CsAgAlF6 (Pnma): calculated and measured properties

Volume: calculated: DFT-r2SCAN 15.27 Å³/atom | expt.: 15.37 Å³/atom (diffraction)